{"formula": "CuO", "sg": "P42/mmc", "xc": "HSE", "remark": "without LO-TO splitting", "highest Γ-point phonon frequency [cm^-1]": 513, "observed": "CuO (monoclinic tenorite, C2/c): highest zone-centre phonon = 633.5 cm⁻¹ (powder, in situ Raman)"}
{"formula": "Hf2TiS6", "sg": "P-3m1, trigonal", "xc": "HSE06+D3", "remark": "without LO-TO splitting", "highest Γ-point phonon frequency [cm^-1]": 375}